{"compound": "orthorhombic InAgS2", "system": "bromine atom occupying a sulfur lattice site (site 2 of 2), on 1 of 16 sublattice sites", "method": "PBE+D3(BJ)", "calculated widest gap near the Fermi level [eV]": 0.483, "calculated gap between filled and empty levels [eV]": 0.000, "observed": "undoped InAgS2 (Pna21): band gap 1.98 eV (300 K, polarized electroreflectance)"}
{"compound": "CoNaF4", "space_group": "Cmmm, orthorhombic", "method": "r2SCAN meta-GGA", "remark": "doubtful", "calculated widest gap near the Fermi level [eV]": 1.471}
{"compound": "BiSb3Se3Te3", "space_group": "Cm, monoclinic", "system": "neutral antisite antimony on the selenium sublattice (next to 3 Bi and 3 Sb), 30-site supercell", "method": "PBE0", "calculated widest gap near the Fermi level [eV]": 0.201, "calculated gap between filled and empty levels [eV]": 0.000}
{"compound": "SnSiS4", "space_group": "P-4m2", "system": "neutral Si-on-S antisite (next to 2 Si), 24-atom cell", "method": "PBE+D3(BJ)", "calculated widest gap near the Fermi level [eV]": 0.309, "calculated gap between filled and empty levels [eV]": 0.309}
{"compound": "ordered In0.5Ga0.5Te", "system": "cadmium atom occupying a gallium lattice site in a sheet, on 1 of 9 sublattice sites", "method": "PBEsol+D3", "calculated widest gap near the Fermi level [eV]": 0.899, "calculated gap between filled and empty levels [eV]": 0.000}
{"compound": "ordered Hf0.75Zr0.25O2", "space_group": "P-4m2, tetragonal", "system": "silicon atom occupying a hafnium lattice site (site 2 of 2), x_Si = 16.7%", "method": "DFT (PBE)", "calculated widest gap near the Fermi level [eV]": 4.236, "calculated gap between filled and empty levels [eV]": 4.236}
{"compound": "PtSn2S3Se3", "system": "nanosheet", "method": "DFT (PBEsol)", "calculated widest gap near the Fermi level [eV]": 0.991, "calculated gap between filled and empty levels [eV]": 0.991}
{"compound": "Al2InP3", "space_group": "P3m1, trigonal", "system": "cadmium atom occupying an indium lattice site, on 1 of 4 sublattice sites", "method": "r²SCAN+rVV10", "calculated widest gap near the Fermi level [eV]": 1.374, "calculated gap between filled and empty levels [eV]": 0.000}
{"compound": "zinc blende MgSe", "system": "iron atom occupying a magnesium lattice site, on 1 of 27 sublattice sites", "method": "r²SCANh", "remark": "doubtful", "calculated widest gap near the Fermi level [eV]": 2.392, "observed": "undoped MgSe (zincblende, F-43m): band gap 4.0 eV"}
{"compound": "ScInN2", "space_group": "R-3m", "method": "DFT (PBE)", "calculated widest gap near the Fermi level [eV]": 1.027, "calculated gap between filled and empty levels [eV]": 1.027}
{"compound": "ordered Si1.5Ge1.5N4", "space_group": "R3, rhombohedral", "system": "neutral antisite germanium on the silicon sublattice, 28-site supercell", "method": "PBE+D3(BJ)", "calculated widest gap near the Fermi level [eV]": 3.009, "calculated gap between filled and empty levels [eV]": 3.009}
{"compound": "NbTaO5", "space_group": "Pm, monoclinic", "system": "neutral oxygen vacancy (next to 2 Ta), 28-site supercell", "method": "r2SCAN meta-GGA", "remark": "doubtful: the moment doesn't fit the electron count, so bands are partly filled on this k-mesh", "calculated widest gap near the Fermi level [eV]": 2.562, "calculated gap between filled and empty levels [eV]": 0.000}
{"compound": "ordered InP0.75As0.25", "space_group": "P1, triclinic", "method": "HSE06 hybrid DFT", "calculated widest gap near the Fermi level [eV]": 1.201, "calculated gap between filled and empty levels [eV]": 1.201}
{"compound": "zinc-blende SiGe", "space_group": "F-43m", "system": "Bi substituting for Si, 1 in 16", "method": "LAK", "calculated widest gap near the Fermi level [eV]": 0.794, "calculated gap between filled and empty levels [eV]": 0.000, "observed": "Si0.5Ge0.5 (alloy, amorphous): optical gap 1.45 eV (film, hydrogenated a-Si,Ge:H, about 50 at.% Ge, glow discharge, Tauc plot)"}
{"compound": "cinnabar HgTe", "system": "+2.25% biaxial strain in the (0001) plane", "method": "DFT (PBEsol)", "calculated widest gap near the Fermi level [eV]": 0.327, "calculated gap between filled and empty levels [eV]": 0.327, "observed": "unstrained HgTe (zincblende, F-43m): band gap 0.0 eV (298 K, zero-gap, direct)"}
{"compound": "Na2SiO3", "space_group": "Cm", "method": "MS2", "calculated widest gap near the Fermi level [eV]": 4.342, "calculated gap between filled and empty levels [eV]": 4.342}